Computed values

| formula | symmetry | case | method | remark | formation energy [eV/atom] | experiment |
|---|---|---|---|---|---|---|
| O8 Si1 Sn2 Ti1 | Pm, No. 6 | - | GGA-PBE | - | -2.15 | - |
| I1 N1 Ta1 | P3m1, No. 156 | 2D form, 1 ML | PET-OMat-S (machine-learned potential) | doubtful: it includes the strain energy of another functional's geometry | -0.32 | - |
| As1 Ga3 P2 | Imm2, No. 44 | - | GGA-PBEsol | - | -0.37 | - |
| Ge1 Si5 Sn2 | Amm2, No. 38 | - | r²SCAN | - | 0.10 | - |
| beta-Li2SO4 | - | - | PBE+D3 | doubtful: it includes the strain energy of another functional's geometry | -2.02 | formation enthalpy -1434.4 kJ/mol (298 K) |
| Mo1 O5 Pb2 | C2/m, No. 12 | - | GGA-PBE | - | -1.71 | formation enthalpy -1274 kJ/mol (298.15 K, solution calorimetry) |
| Zn4TeSSe2 | Pm | - | PW91 | - | -0.60 | - |
| Mo1 S1 Se1 | P-3m1, No. 164 | - | r²SCAN | doubtful: it includes the strain energy of another functional's geometry | -0.85 | - |
| Bi1 In1 Sb4 Te9 | Cm, No. 8 | 2D form, 1 ML | PBE+D3(BJ) | - | -0.07 | - |
| InGa3AlPAs4 | Cm | - | LDA | doubtful: it includes the strain energy of another functional's geometry | -0.33 | - |
| Mo5 Ta3 | Im-3m, No. 229 | - | AM05 | doubtful: it includes the strain energy of another functional's geometry | -0.15 | - |
| Hf1 O3 Sn1 | R-3, No. 148 | - | MACE-MPA-0 (machine-learned potential) | doubtful: it includes the strain energy of another functional's geometry | -2.72 | - |
| B1 Na3 S3 | C2/c, No. 15 | - | r2SCAN+D3(BJ) | - | -1.20 | - |
| Sb4 Se3 Te3 | P2/m, No. 10 | 2D form, 1 ML | rev-vdW-DF2 | - | -0.12 | - |
| Ge1 Mg1 N2 | R3m, No. 160 | - | GGA-PBEsol | - | -0.48 | - |
| Al2 Nb1 O8 Ta1 | Cm, No. 8 | - | GGA-PBEsol | doubtful: it includes the strain energy of another functional's geometry | -2.93 | - |